Computed values

Task: estimate the DD-r2SCANH result for tetragonal Al2GeSe [I-42d].
Answer: calculated energy band gap 1.93 eV

Task: estimate the SOGGA result for rhombohedral Ti3V3MoFe [R-3].
Answer: calculated energy band gap 0.00 eV

Task: estimate the LAK result for monoclinic CoSbS3 [C2/m].
Answer: calculated energy band gap 0.00 eV

Q: What does HISS give for tetragonal K5AgO2Se [P4/mmm] (constrained to the K5AgO2Po lattice)?
A: The calculated energy band gap is 3.17 eV.

Q: What does r2SCAN+SOC give for cubic Fr2PdF6 [Fm-3m]?
A: The calculated energy band gap is 2.77 eV.

Task: estimate the HSE06 result for monoclinic TiZnCd2In3 [C2/m].
Answer: calculated energy band gap 0.00 eV

Task: estimate the sX-LDA result for orthorhombic barium silicide [Pnma] (P = 4 GPa).
Answer: calculated energy band gap 0.81 eV
In the lab, BaSi2 (orthorhombic BaSi2 type, Pnma) at ambient pressure shows a band gap of 1.3 eV (300 K, indirect).

Task: estimate the vdW-DF-cx result for monoclinic MoTiTe4 [P2/m].
Answer: calculated energy band gap 0.00 eV

Q: What does LDA give for monoclinic BaZnIn [C2/m]?
A: The calculated energy band gap is 0.00 eV.

Q: What does QSGW give for cubic Ag2HfWO6 [Fm-3m]?
A: The calculated energy band gap is 3.68 eV.

Task: estimate the PBEsol+D3 result for C2H6S2 [P212121] (+3% shear strain between [100] and [010]).
Answer: calculated energy band gap 3.92 eV

Q: What does HSE06@PBE give for monoclinic Pb4Sn2S3Se3 [Cm] (remark: doubtful: the gap is so narrow that the bands may be crossed or inverted)?
A: The calculated energy band gap is 0.14 eV.

Task: estimate the PBEsol result for tetragonal BaCdPt [P4/nmm] ((001) plane strained biaxially by +2.4%).
Answer: calculated energy band gap 0.00 eV

Q: What does HSE06 give for monoclinic SrCaPd2In4Si2 [C2]?
A: The calculated energy band gap is 0.00 eV.

Task: estimate the HSE06 result for rhombohedral Ir2RhAl4 [R-3m].
Answer: calculated energy band gap 0.00 eV

Task: estimate the r2SCAN+rVV10 result for monoclinic ordered W0.5Mo0.5S2 [Cm].
Answer: calculated energy band gap 1.02 eV
When W0.5Mo0.5S2 (alloy, P63/mmc) is measured, the band gap is 1.4 eV (photoluminescence at ambient conditions).